{"formula": "BaCeN2", "sg": "P63/mmc, no. 194", "measured": "a = 3.651, c = 12.66 Å (X-ray and neutron powder diffraction)", "xc": "HSE06", "a-axis lattice constant [angstrom]": 3.637, "unit-cell parameter c [angstrom]": 12.61, "density [g/cm3]": 7.024, "average nearest-neighbor distance ⟨dNN⟩ [angstrom]": 2.533, "shortest nearest-neighbor distance [angstrom]": 2.423}
{"formula": "CsRbMgMnF6", "sg": "Pmmm, no. 47", "xc": "r²SCAN", "density [g/cm3]": 4.623, "average nearest-neighbor distance ⟨dNN⟩ [angstrom]": 2.231, "a-axis lattice constant [angstrom]": 4.197, "lattice parameter b [angstrom]": 5.914, "unit-cell parameter c [angstrom]": 5.956, "average distance from Rb to its 12 nearest neighbors [angstrom]": 2.944}